Calculated properties

At the PBEsol level, BaAgSn (P6_3/mmc, #194) shows a wavenumber of the lowest-lying optical phonon at the Brillouin zone centre (negative if imaginary) of 49.01 1/cm, a phonon-induced electrical resistivity parallel to the basal plane at 300 K of 61.36 μΩ·cm, a phonon-limited electrical resistivity ρ_c at 300 K of 195.8 μΩ·cm, an electron-phonon coupling parameter of 0.857 and an electronic mean free path at T = 300 K of 2.727 nm.
According to optB88-vdW, NbTaSi2C4 (P3m1) (-2.4% uniaxial strain along [11-20]) has a mean density of states in a window of roughly ±0.2 eV centred on E_F of 0.411 states/eV per atom, a strain energy of 7.640 meV per atom and a uniaxial normal stress (compression negative) of -8.183 GPa.
According to PBEsol, V6WO12 (R-3) (remark: doubtful: two programs disagree under PBEsol) has a highest spin moment of any atom of 1.524 μB.
According to r2SCAN, lithium azide (LiN3) (C2/m, #12) has an a-axis length of 5.510 angstrom, a unit cell dimension b of 3.277 angstrom, a c-axis length of 4.832 angstrom, a mass density of 1.927 g cm⁻³, a mean NN distance of 1.425 angstrom and an angle β between the conventional lattice vectors a and c of 104.7 degrees. In the lab, LiN3 (C2/m) shows a = 5.627, b = 3.319, c = 4.979 Å (on the paper's own axes) and a density of 1.83 g/cm³ (monoclinic).
According to HSE06, rock-salt indium mononitride (Fm-3m, #225) (-0.8% biaxial strain in the (110) plane) has a theoretical energy band gap of 1.1 eV. In experiments on unstrained InN (P63mc), the band gap is 0.7 eV (300 K, direct).
According to vdW-DF, Au2HgGeTe4 (I-42m, #121) has a mean density of states in a window of roughly ±0.2 eV centred on E_F of 0.249 states/eV per atom.
According to r²SCAN+rVV10, Mo4AlSiN2 (P-6m2, #187) (on the lattice of Ti4AlSiN2) has a mean density of states in a window of roughly ±0.2 eV centred on E_F of 0.937 states/eV per atom.
At the r2SCAN level, CsKCd2SPo2 (Cm, #8) shows an atomic volume of 38 Å³/atom.
According to LDA, VWTaRu (F-43m) has a wavenumber of the lowest-lying optical phonon at the Brillouin zone centre (negative if imaginary) of 172.7 1/cm.
At the PET-OMAD-S (machine-learned potential) level, Pd5Ag3 (Cmmm, #65) (+1.6% uniaxial strain along [010], other dimensions held) shows a wavenumber of the lowest-lying optical phonon at the Brillouin zone centre (negative if imaginary) of 89.60 1/cm.
At the HSE06 level, Rb2AuF5 (P4/mmm) shows a theoretical energy band gap of 2.4 eV.
At the r2SCAN level, ZnIn3AsS4 (P1) shows a theoretical E_g^dir of 1.665 eV.